Crystal & Space group & Theory & Transverse acoustic velocity v$_{T}$ in polycrystalline form [km s⁻¹] & θ$_{D}$ from the mean sound velocity [K] & expt. \\
\hline
PbSe & P6$_{3}$/mmc, #194 & vdW-DF-cx & 1.745 & 187.2 & PbSe (Fm-3m): transverse speed of sound 1750 m/s (300 K, ultrasonic pulse-echo); PbSe (rock salt, Fm-3m): Debye temperature 153 K (ceramic, calorimetric, low-temperature heat capacity) \\